Computed values

crystal, symmetry, system, functional, remark, result, lab value
Ti4Ru3Cu, Pmmm, -, r²SCAN, -, density ρ 8.062 g/cc; mean nearest-neighbour distance 2.648 angstrom; unit cell dimension a 3.073 angstrom; unit-cell parameter b 4.320 angstrom; unit cell dimension c 8.661 angstrom; mean distance d_avg of the 8 nearest atoms from the Ru site 2.653 angstrom, -
TaPdGe, P-6m2, -, SCAN, doubtful: the cell isn't fully relaxed, mean atomic volume 15 Å³/atom, -
CsNbO3, P4mm, -, AM05, doubtful, directionally averaged hole effective mass (harmonic mean) 1.619 m₀, -
hafnium germanate, I4_1/amd, -, GGA-PBEsol, -, directionally averaged hole effective mass (harmonic mean) 2.378 m₀; Voigt–Reuss–Hill shear modulus 89.65 GPa; E_Hill 235.8 GPa; second-order elastic constant C11 374.6 GPa; second-order elastic constant C12 80.58 GPa, -
Sn2Pb3Se2Te3, R3m, -, PBEsol0, -, mean atomic volume 30 Å³/atom, -
K2Na2Cu4Te3Se, Cm, -, GGA-PBEsol, -, mean atomic volume 25 Å³/atom, -
RuIr2Zn6Pd3, Cmmm, -, r²SCAN, -, density of states within about 0.4 eV of the Fermi energy 0.524 states/eV per atom; highest zone-center phonon frequency of the computed cell 236.6 cm^-1, -
t-lanthanum niobate, -, -1.5% strain applied along the [001] axis, HISS+SOC, -, computed band-gap energy 6.5 eV, "unstrained LaNbO4 (monoclinic fergusonite, C2/c): band gap = 4.35 eV (powder, UV-vis diffuse reflectance)"